DFT results

Crystal, Space group, System, Functional, Remark, Result, experiment
LaRuIrAsP, C222₁, -, PET-MAD-S 1.6 (machine-learned potential), -, formation energy -1.00 eV per atom, -
Ba₂MnN₃, P1̄, -, PBEsol+DMFT, -, largest lasting moment of a d shell in the paramagnet 0.605 μB; largest instantaneous moment of a d shell 1.908 μB; mass enhancement of the quasiparticles 1.567, -
NbIrSi, F4̄3m, -, r2SCAN, doubtful, hole mass (harmonic mean over directions) 0.672 m_e, -
Zr₂IrNiGe₄, Pm, +1.5% uniaxial strain along [001], PBEsol, -, theoretical band gap 0.00 eV, -
infinite-layer GdNiO₂, -, -, mBEEF, -, theoretical band gap 0.00 eV, -
C₂H₆N₄O₂, P2₁/c, -, r2SCAN+D3(BJ), -, theoretical smallest direct gap 3.192 eV, -
SrAg₂AuGa₄, I4/mmm, +2.4% uniaxial strain along [001], r2SCAN, -, volume 20.9 Å³ per atom, -
Mn₂Ge, P6₃/mmc, "-3% uniaxial strain along [0001], other dimensions held", r2SCAN, -, density of states within about 0.2 eV of the Fermi level 0.674 states/eV per atom; spin polarisation near the Fermi level -23.72 %; largest spin moment on one atom 2.725 μB, -
Cs₂NaVClF₅, I4mm, no spin, PBEsol, -, energy relative to the ferromagnetic start 1033 meV per V atom, -
MgZrCd, P4/nmm, -, PET-MAD-S 1.6 (machine-learned potential), doubtful: it relaxed to a cell whose proportions differ from the given one's by over 8%, elastic constant C44 55.39 GPa; Poisson's ratio (Hill average) 0.360; longitudinal speed of sound in a polycrystal 3.839 km/s; transverse speed of sound in a polycrystal 1.798 km/s; elastic Debye temperature 215.8 K, -
Mg2Au3Ag4, C2/m, at 20 GPa, MS-PBEl, -, density of states within about 0.2 eV of the Fermi level 0.216 states/eV per atom, -
Sb₄Te₃, R3̄m, -1.5% uniaxial strain along [11-20], LDA, -, "energy relative to the unstrained cell 1.302 meV/atom; uniaxial stress, positive in tension -0.879 GPa", -
MgNi₂Ga, Fm3̄m, -, PBEsol, -, density of states within about 0.2 eV of the Fermi level 0.591 states/eV per atom; mean Fermi velocity 5.421 10⁵ m/s; shear modulus (Hill average) 43.51 GPa; Young's modulus (Hill average) 118.1 GPa; elastic constant C11 153.8 GPa; elastic constant C12 129.6 GPa, -
Nb₂Rh₂GaBi, I4̄2d, -, MACE-MPA-0 (machine-learned potential), -, formation energy -0.24 eV per atom, -
alpha-Ti₃C₂Si, -, +3% biaxial strain in the (10-10) plane, HSEsol, -, volume 12.1 Å³ per atom, unstrained Ti3C2Si (P63/mmc): volume = 12.06 Å³/atom (diffraction)
TaMnNi2, I4/mmm, on the lattice of TaMnPt2, PBEsol, -, net magnetic moment 0.69 μB per atom, -
AgCuCoSn, Pmmm, -, vdW-DF2, -, density of states within about 0.2 eV of the Fermi level 0.659 states/eV per atom; mean Fermi velocity 3.695 10⁵ m/s, -
NiTi, P3̄, -0.5% uniaxial strain along [0001], r2SCAN, -, "density of states within about 0.4 eV of the Fermi level 1.085 states/eV per atom; energy relative to the unstrained cell 0.120 meV/atom; uniaxial stress, positive in tension -0.519 GPa", -
Y2CoMnCSi2, Cm, -, OFR2, -, theoretical band gap 0.00 eV, -
In₆NP₄As, P3m1, -, TM, -, formation energy -0.04 eV per atom, -
Mn₃FeCo₂Ni₆, Pmm2, -2% biaxial strain in the (001) plane, PBEsol+DMFT, -, theoretical band gap 0.00 eV, -
Ag₂ReF₆, P3̄m1, -, r2SCAN, doubtful: the cell is unstable against strain in DFT, elastic constant C11 88.83 GPa; elastic constant C12 55.37 GPa; elastic constant C13 47.36 GPa; elastic constant C33 72.41 GPa; elastic constant C44 -1.76 GPa, -
NaAlW₂O₈, P3̄m1, -, LDA, -, volume 13.4 Å³ per atom, -
Au3NbS2Se2, Cmm2, -, HSE06, -, formation energy -0.43 eV per atom, -